First-principles data

2H-WS2 (P63/mmc), sheet, 1 layer
functional: PBE0@PBE
calculated direct band gap: 3.064 eV
lab value: WS2 (P63/mmc): smallest direct gap = 1.97 eV (roughly, as the A exciton's energy, at an unstated temperature, by spectroscopic ellipsometry, on exfoliated multilayer flakes)

wurtzite CdO (10-10) surface, 9.4 Å thick
functional: PBE+D3(BJ)
calculated direct band gap: 0.468 eV
lab value: bulk CdO (Fm-3m): smallest direct gap = 2.3 eV (approximate)

beta-Si3N4 (0001) surface, 5.8 Å thick
functional: HSE06@PBE
calculated direct band gap: 3.752 eV
lab value: bulk Si3N4 (c (cubic), Fd-3m): band gap = 4.8 eV

Sc2GaN3 (I4/mmm, tetragonal)
functional: BLYP
calculated direct band gap: 0.557 eV

HfZr4O10 (100) surface (I4/m, tetragonal), 8.0 Å thick
functional: PBE0@PBE
calculated direct band gap: 3.131 eV

SnPb2Mg3Se6 (C2/m, monoclinic)
functional: PBE
calculated direct band gap: 0.726 eV

PbAl2HfO6 (P-3m1), (11-20) surface, 7.0 Å film
functional: HSE06
calculated direct band gap: 2.858 eV

CdSb2 (Pna21), (100) surface, 22.7 Å film
functional: PBE
calculated direct band gap: 0.677 eV

cubic AlAs (110) surface, 8.1 Å thick
functional: PBE0@PBE
calculated direct band gap: 2.985 eV
lab value: bulk AlAs (zincblende, F-43m): smallest direct gap = 3.0 eV

Zn2AsBr (11-20) surface (R3m, rhombohedral), 4.0 Å thick
functional: r2SCAN+rVV10
calculated direct band gap: 3.162 eV

4H-SnS2, sheet, 1-layer
functional: PBE0@PBE
calculated direct band gap: 3.394 eV
lab value: bulk SnS2 (CdI2 type, P-3m1): smallest direct gap = 2.88 eV (single crystal, forbidden direct transitions, optical absorption)

galena (PbS) (Fm-3m), (001) surface, 15.0 Å film
functional: AM05
calculated direct band gap: 0.749 eV
lab value: bulk PbS (rocksalt, Fm-3m): smallest direct gap = 0.41 eV (300 K)